Calculated properties

tetragonal MoRu5Si4 (space group P4/mmm)
functional: r²SCAN
frequency of the lowest Γ-point optical mode (negative values denote imaginary frequencies): 53.59 cm^-1

rhombohedral F8InNa5 (space group R-3m), R-3m symmetry prior to optimization
functional: r²SCAN
median optical transition energy: 14.21 eV

Rh5Pt4 (space group I4/mmm)
functional: r²SCAN
average volume per atom: 14 Å^3/atom

tetragonal Mo3Ta4 (space group I4/mmm)
functional: PET-MAD-S 1.6 (machine-learned potential)
remark: without LO-TO splitting
highest-frequency Γ mode without LO–TO splitting: 228 cm^-1

Mg2Mo4NiRh5 (space group I4/mmm)
functional: r²SCAN
cell length a: 3.936 Å
c-axis length: 22.32 Å
mass density: 9.658 g/cm^3
average nearest-neighbor distance ⟨dNN⟩: 2.685 Å
shortest center-to-vertex distance in the Ni coordination polyhedron: 2.724 Å
longest Ni–X distance (X = first-shell neighbor): 2.783 Å

orthorhombic Mn2Ni4PdPt (space group Pmmm)
functional: HISS
calculated Eg: 0.0 eV

trigonal Hf4S9SeSn (space group P3m1)
functional: SevenNet-l3i5+D3(BJ) (machine-learned potential)
elastic stiffness coefficient c44: 14.34 GPa
Hill-averaged Poisson ratio: 0.247

trigonal S2Se4TaW2 (space group P3m1), P = 1 GPa
functional: r2SCAN+D3(BJ)
calculated Eg: 0.0 eV

Hf2Pt2S3Se5 (space group P3m1), at 4 GPa
functional: MACE-MPA-0+D3(BJ) (machine-learned potential)
average volume per atom: 20 Å^3/atom

rhombohedral Se5TeZr3 (space group R3)
functional: N12
calculated smallest valence-to-conduction band gap at the same k-point: 0.849 eV

HfFe6Ir (space group P4/mmm)
functional: SevenNet-0 (machine-learned potential)
remark: doubtful: it relaxed to a cell whose proportions differ from the given one's by over 8%
elastic stiffness coefficient c44: 66.06 GPa
Hill-averaged Poisson ratio: 0.431
longitudinal wave velocity of the polycrystalline aggregate: 4.584 km s⁻¹
shear sound speed (polycrystalline): 1.591 km s⁻¹
Debye temperature derived from elastic moduli: 229.1 K

tetragonal Al2GaMg (space group I-4m2)
functional: MACE-MPA-0 (machine-learned potential)
compression modulus: 58 GPa

orthorhombic AuNi4 (space group Immm)
functional: PBEsol
E_f: 0.1 eV per atom

NaCa2BiO5 (space group Immm)
functional: mBJ
remark: doubtful
hole conductivity effective mass (directional harmonic mean): 2.748 m_0

orthorhombic Au2Cu3Pd3 (space group Cmmm), +2% (001) biaxial strain
functional: PBEsol
mean density of states in a window of roughly ±0.2 eV centred on EF: 0.455 states/eV per atom
strain energy: 4.764 meV atom⁻¹
mean in-plane stress σ∥ (positive = tensile): 2.396 GPa

orthorhombic Ag3Cu4Hf4Pd (space group Cmmm)
functional: SOGGA
remark: doubtful: it includes the strain energy of another functional's geometry
energy difference ΔE with respect to the I4mm ordered configuration: -0.454 meV atom⁻¹

SiGe (space group P63mc)
functional: r2SCANh
calculated smallest valence-to-conduction band gap at the same k-point: 1.399 eV

cubic CoInMgZr (space group F-43m)
functional: PET-OMat-S (machine-learned potential)
average volume per atom: 17 Å^3/atom

orthorhombic Al5Cu6W (space group Cmmm)
functional: r²SCAN
remark: doubtful: the k-mesh, or the interpolation on it, may be too coarse
cell length a: 4.056 Å
b-axis length: 12.64 Å
c-axis length: 6.166 Å

cubic ErNiSb (space group F-43m), at the lattice parameters of ErNiBi
functional: PBEsol
mean density of states in a window of roughly ±0.2 eV centred on EF: 2.710 states/eV per atom
mean Fermi speed: 0.554 10⁵ m/s
spin polarisation of the electronic states near the Fermi level: -91.78 %
Hill shear modulus: 42.91 GPa
VRH Young's modulus: 106.3 GPa
elastic stiffness coefficient c11: 145.3 GPa

monoclinic As2BaGeO8 (space group C2/m), +1.6% biaxial strain in (001), no Poisson relaxation
functional: HSE06
E_onset (α = 10 μm⁻¹): 6.047 eV
power reflection coefficient at 589 nm: 7.404 %
n(589 nm): 1.748
extinction coefficient κ (λ = 589 nm): 0.000
n(193 nm): 2.090
extinction coefficient κ (λ = 193 nm): 0.248

monoclinic ordered Mg0.8Zn0.2Se0.2Te0.8 (space group Cm)
functional: LDA
conduction-band effective mass: 0.15 m_0

tetragonal CClN (space group I4mm)
functional: HSE06+D3
average volume per atom: 25 Å^3/atom
measured: CClN (Pmmn): volume 21.63 Å³/atom (diffraction)

Mn2CoIn (space group F-43m)
functional: PBEsol+DMFT
maximum long-time d-shell magnetic moment in the paramagnetic phase: 3.277 μB
largest instantaneous d-shell magnetic moment: 3.497 μB